Simulation summary

Compound  Space group  System  experiment  Method  Remark  Result
Hf3VAl2C2(11-20)  P3m1, No. 156  4.7 Å thick film  -  DFT (PBEsol)  -  electronic DOS in a window of about ±0.2 eV centered on the Fermi energy 0.739 states/eV per atom
CsHgBrI2  P2_1/m, No. 11  -  -  DFT (PBEsol)  -  V/N 44.5 Å^3/atom
SbVO4  I4_1md, No. 109  neutral vacant O site (Va_O) (next to 1 Sb and 2 V), 24-atom host supercell  -  r²SCAN+D3(BJ)-ATM  -  M_tot per cell 8 μB; highest spin moment of any atom 1.632 μB
Y2TeS  P63/mmc  (11-20) surface, 10.0 Å film  -  r²SCAN+SOC  -  work function 2.87 eV
Zn3V2O8  Cmce, No. 64  Nb substituting for Zn (Nb_Zn) (site 2 of 2), 1/6 substitution  undoped Zn3V2O8 (Cmce): band gap 2.96 eV (powder, UV-vis absorption edge with integrating sphere)  PBEsol0  -  calculated largest energy gap near the Fermi level 1.670 eV; calculated electronic gap between occupied and empty levels 1.424 eV; M_tot per cell 3 μB; highest spin moment of any atom 0.894 μB
ordered Hg0.25Zn0.75S  R3m, No. 160  neutral vacant Hg site (Vac_Hg) (site 2 of 2), 48-atom supercell, referenced to the pure elements  -  DFT-LDA  doubtful: it includes the strain energy of another functional's geometry  defect formation energy 2.35 eV
PtPdTe2Se2(0 1 0)  Pc, No. 7  13.0 Å thick film  -  SevenNet-0 (machine-learned potential)  -  E_surf 0.10 J/m²
Cd6SSe5(10-10)  P31m, No. 157  12.8 Å thick film  -  hybrid DFT (HSE06)  -  calculated energy band gap 2.22 eV